- rhombohedral YNaS2 (R-3m): PET-MAD-S 1.6 (machine-learned potential) C44 28.56 GPa, Poisson's ratio (Voigt–Reuss–Hill average) 0.219, vL (polycrystal) 5.425 km s⁻¹, polycrystalline shear wave velocity 3.255 km s⁻¹, Debye temperature from elastic wave velocities 378.6 K
- InGaAsSb (Pmm2): PBEsol volume 28.4 Å3/atom
- fcc Pd: WC volume 14.7 Å3/atom [measured: volume = 14.71 Å³/atom (diffraction)]
- TiNbC2 (P4/mmm): PET-MAD-S 1.6 (machine-learned potential) C44 145.0 GPa, Poisson's ratio (Voigt–Reuss–Hill average) 0.206, vL (polycrystal) 8.751 km s⁻¹, polycrystalline shear wave velocity 5.323 km s⁻¹, Debye temperature from elastic wave velocities 792.6 K
- Ge3Si3P4As2, two-dimensional (2D) nanosheet, ε_biax = +4% in plane: r²SCAN+D3(BJ) (remark: doubtful) conduction band minimum below the vacuum level 4.13 eV
- orthorhombic VTiPb2S6 (Pmm2): r2SCAN (remark: doubtful: the gap is so narrow that the bands may be crossed or inverted) computed energy band gap 0.10 eV
- 3C-SiC: r²SCAN+D4 volume 10.3 Å3/atom [measured: volume = 10.35 Å³/atom (diffraction)]
- tetragonal Ti5Te4 (I4/m), at 8 gigapascals: PET-OMat-S (machine-learned potential) volume 19.7 Å3/atom [measured: Ti5Te4 (I4/m) at ambient pressure: volume = 21.65 Å³/atom (diffraction)]
- tetragonal AgLi3O3 (P4_2/mnm): SevenNet-0 (machine-learned potential) (remark: without LO-TO splitting) highest phonon wavenumber at q = 0 (without LO–TO splitting) 548 cm-1
- tetragonal Ca2Na3Cl7 (I4/mmm): PBEsol direction-averaged hole mass mh (harmonic mean) 2.684 m_0
- tetragonal Ga2CoTe4 (P-42m): PBE net magnetic moment μ 0.00 Bohr magnetons per atom
- orthorhombic ZrSiO4 (Cmmm), fixed GeSiO4 cell: rigid-ion Morse (force field) (remark: without LO-TO splitting) highest phonon wavenumber at q = 0 (without LO–TO splitting) 1282 cm-1 [measured: unstrained ZrSiO4 (zircon, tetragonal, I41/amd): highest zone-centre phonon = 1008 cm⁻¹ (Raman spectroscopy)]
- trigonal Ga5SbP6 (P3m1): PET-OMat-S (machine-learned potential) volume 22.4 Å3/atom
- Al8C3Si3 (C2/m): SevenNet-0 (machine-learned potential) (remark: doubtful: it relaxed to a cell whose proportions differ from the given one's by over 8%; without LO-TO splitting) highest phonon wavenumber at q = 0 (without LO–TO splitting) 651 cm-1
- orthorhombic Si5CGe4 (Imm2), (001) in-plane biaxial strain of +0.5%: MACE-MPA-0 (machine-learned potential) min. optical phonon freq. at Γ (imag. as negative) 73.31 cm-1
- rocksalt HfC (Fm-3m): PBE DOS within ~0.2 eV of EF 0.141 states/eV per atom, Voigt–Reuss–Hill shear modulus 184.1 GPa, E_VRH 439.1 GPa, C11 505.8 GPa, C12 103.7 GPa, C44 173.6 GPa [measured: shear modulus = 179 GPa (ceramic, 298 K, self-bonded sintered compact), Young's modulus = 480 GPa (ceramic), C11 = 500 GPa, C12 = 114 GPa (B1 NaCl, 298 K), C44 = 180 GPa (B1 NaCl, 298 K)]